Computed values

compound  space group  case  method  remark  result  expt.
CaYIr  F-43m  (110) surface, 7.1 Å film  optB86b-vdW  doubtful: the gap is so narrow that the bands may be crossed or inverted  calculated band gap E_g 0.09 eV  -
stannite copper cadmium tin selenide  I-42m  substitutional Si on the Se site (Si_Se), 1 in 16  r2SCAN meta-GGA  -  cell length a 5.825 Å; lattice constant c 11.52 Å; average distance from the impurity site to the 4 nearest atoms 2.432 Å; ΔV/V (per-atom volumes) -0.507 %  -
SrCuO2  Cmcm  substitutional In on the Sr site (In_Sr), 1 in 8  r2SCAN+D3(BJ)-ATM  -  ΔE_sub 4.14 eV  -
HfNi2Si2  I4/mmm  Pb substituting for Ni, 10% Pb  r2SCAN+SOC  -  density of states within about 0.4 eV of the Fermi energy 0.389 states/eV per atom  -
Ti3InO  Cmcm  -  r2SCAN meta-GGA  -  density of states within about 0.4 eV of the Fermi energy 0.600 states/eV per atom  -
Sr6S5Se  C2/m  (010) facet, 6.4 Å film  r2SCAN meta-GGA  -  CBM depth below vacuum 2.10 eV  -
ordered NbW0.5Mo0.5  P4/mmm  neutral Nb-on-W antisite defect (Nb_W), 32-atom cell  HISS  -  density of states within about 0.4 eV of the Fermi energy 0.660 states/eV per atom  -
Cu4O3  I41/amd  Cd substituting for Cu (4-fold site), 1 in 16  AM05  -  density of states within about 0.4 eV of the Fermi energy 0.448 states/eV per atom; spin polarisation near the Fermi level 0.89 %; total spin moment per cell 0.665 Bohr magnetons; largest on-site spin moment 0.153 Bohr magnetons  -
Sc8InS4  I4/m  -  DFT (PBEsol)  -  K_0 82 GPa  -
Rb2KOCl  Cmcm  (100) facet, 4.1 Å film  r2SCAN+D4  -  calculated band gap E_g 1.15 eV  -
ScPd5Zn4  P4/mmm  (101) facet, 9.3 Å film  HISS  doubtful  density of states within about 0.2 eV of the Fermi energy 0.280 states/eV per atom  -
Ta2Ru3Si2  R3m  neutral Si-on-Ru antisite (site 1 of 3), 28-atom cell  DFT-LDA  doubtful  total spin moment per cell 0.000 Bohr magnetons  -
Co3Pd  I4/mmm  (100) facet, 7.2 Å film  HISS  doubtful: it includes the strain energy of another functional's geometry  surface energy γ 1.19 J m⁻²  -
rhombohedral Ni3Se2  R32  (10-10) surface, 10.3 Å film  r2SCAN+rVV10  -  electron work function 5.05 eV  -
Mn2Ge  P63/mmc  substitutional Ga on the Mn site (Ga_Mn) (11-fold site), 1 in 24  DFT (PBEsol)  -  ΔE_sub 0.81 eV  -
Sr6TiO8  Fm-3m  -  WC  -  calculated band gap E_g 3.32 eV  -
Mg6GaSn  P4/mmm  neutral Ga-on-Mg antisite defect (Ga_Mg) (next to 8 Mg and 4 Sn), 32-atom cell, from the pure elements  r2SCAN meta-GGA  -  E_f 0.26 eV  -
TiNiSi4  C2/m  neutral Si vacancy (next to 4 Ni and 6 Si), 36-atom cell, from the pure elements  r2SCAN meta-GGA  -  E_f 0.97 eV  -
NbReS2Te2  Imm2  neutral Te-on-S antisite defect (Te_S) (next to 1 Nb and 2 Re), 36-atom cell  r2SCAN meta-GGA  -  density of states within about 0.4 eV of the Fermi energy 0.506 states/eV per atom  -
Zr2CoGe2  C2/m  (010) surface, 3.9 Å film  SevenNet-0 (machine-learned potential)  -  surface energy γ 1.75 J m⁻²  -
MgCd5Te6  Cm  -  r2SCAN+D3(BJ)-ATM  -  volume per atom 34.5 Å³ per atom  -
LiCu2TaS4  P-42m  -  r2SCAN meta-GGA  -  ΔE_f -0.95 eV/atom  -
InAl2P3  P3m1  neutral Al vacancy (V_Al) (site 1 of 4), 48-atom cell  HSE06 hybrid DFT  doubtful: the moment doesn't fit the electron count, so bands are partly filled on this k-mesh  calculated width of the largest electronic gap close to E_F 0.874 eV; calculated energy of the lowest unoccupied state relative to the highest occupied state 0.000 eV; total spin moment per cell 2 Bohr magnetons; largest on-site spin moment 0.285 Bohr magnetons  -
PdNiP  P4/nmm  (100) facet, 14.3 Å film  r2SCAN meta-GGA  -  density of states within about 0.2 eV of the Fermi energy 0.453 states/eV per atom  -
CsZn4P3  P4/mmm  substitutional Bi on the Zn site (Bi_Zn), 1 in 16  r2SCAN+D3(BJ)  -  calculated energy of the lowest unoccupied state relative to the highest occupied state 0.000 eV  -
CaFeIrP2  I-4m2  -  r2SCAN meta-GGA  -  density of states within about 0.4 eV of the Fermi energy 0.354 states/eV per atom  -
Ba2Mg4Sn3Sb  P-4m2  neutral interstitial Ba (Ba_i), 30-atom cell  HSE06 hybrid DFT  -  density of states within about 0.4 eV of the Fermi energy 0.155 states/eV per atom  -
ZnS  P3m1  Ge substituting for Zn (site 1 of 8), 1 in 24  mBEEF  doubtful: it includes the strain energy of another functional's geometry  ΔE_sub 2.61 eV  -
ordered AmAs0.5P0.5  P4/mmm  -  DFT (PBEsol)  -  density of states within about 0.4 eV of the Fermi energy 2.165 states/eV per atom; spin polarisation near the Fermi level 95.13 %; Voigt–Reuss–Hill shear modulus 47.95 GPa; VRH Young's modulus 119.6 GPa; largest on-site spin moment 5.801 Bohr magnetons; ΔH_mix relative to AmP (Fm-3m) and AmAs (Fm-3m) 13.08 meV per atom  -
SrTiN2  P4/nmm  -  HSE06 hybrid DFT  -  cell length a 3.866 Å; lattice constant c 7.699 Å; theoretical density 4.720 g/cc; mean NN distance 2.070 Å; min. internuclear distance 1.812 Å  a = 3.88, c = 7.699 Å (powder X-ray diffraction)
ordered InAs0.5Sb0.5  Pmc21  -  r2SCAN meta-GGA  -  Voigt–Reuss–Hill shear modulus 24.76 GPa; VRH Young's modulus 63.68 GPa; Poisson's ratio (Voigt–Reuss–Hill average) 0.286; estimated Vickers hardness (empirical correlation) 3.739 GPa; longitudinal sound speed in the polycrystalline material 3.849 km s⁻¹; polycrystalline shear wave velocity 2.108 km s⁻¹  -
ilmenite-type ZnSiO3  R-3  Ni substituting for Zn, 1 in 8  SCAN+rVV10  -  total spin moment per cell 2 Bohr magnetons; largest on-site spin moment 1.696 Bohr magnetons  -